Computed values

Q: What does GGA-PBEsol give for CoNiSe₂ (cobalt nickel selenide) (space group P3̄m1) (+2% biaxial strain parallel to (0001))?
A: The density of states within about 0.2 eV of the Fermi level is 0.839 states/eV per atom, the mean Fermi velocity is 3.325 10⁵ m/s, the energy relative to the unstrained cell is 7.584 meV/atom and the mean in-plane stress, positive in tension is 4.457 GPa.

Q: What does LDA give for In₄TeSeS₂ (space group P3m1) (P3m1 chemical order, 12% hetero-pairs) (remark: doubtful: it includes the strain energy of another functional's geometry)?
A: The formation energy is -0.48 eV/atom.

Q: What does PBE+D3(BJ)+SOC give for HgPb (space group P-6m2)?
A: The volume is 27.3 Å³/atom.

Measurements on SiO2 (P42/mnm) find an optical gap of 8.75 eV (single crystal, 290 K, optical absorption threshold).
Q: What does HSE06@PBE give for alpha-cristobalite SiO₂ (space group P4₁2₁2)?
A: The computed smallest direct gap is 7.261 eV.

Q: What does LDA give for AuInSn₂ intermetallic (space group P6̄m2) (remark: doubtful)?
A: The density of states within about 0.2 eV of the Fermi level is 0.426 states/eV per atom.

Task: estimate the LDA result for LiAuF₆ (lithium gold fluoride) (space group R3̄) (-1.6% biaxial strain parallel to (0001)).
Answer: lowest optical phonon at the zone centre (negative if imaginary) 165.7 cm⁻¹

Task: estimate the rev-vdW-DF2 result for W3MoSe8 (space group P-6m2).
Answer: density 8.600 g/cm³, mean distance to the nearest neighbour 2.544 Å, lattice constant a 3.302 Å, lattice constant c 26.15 Å and mean distance from the Se site to its 3 nearest neighbours 2.544 Å

Q: What does LDA give for Zn₃GeO₄ (space group R3m) (+0.5% biaxial strain parallel to (0001))?
A: The computed smallest direct gap is 0.628 eV.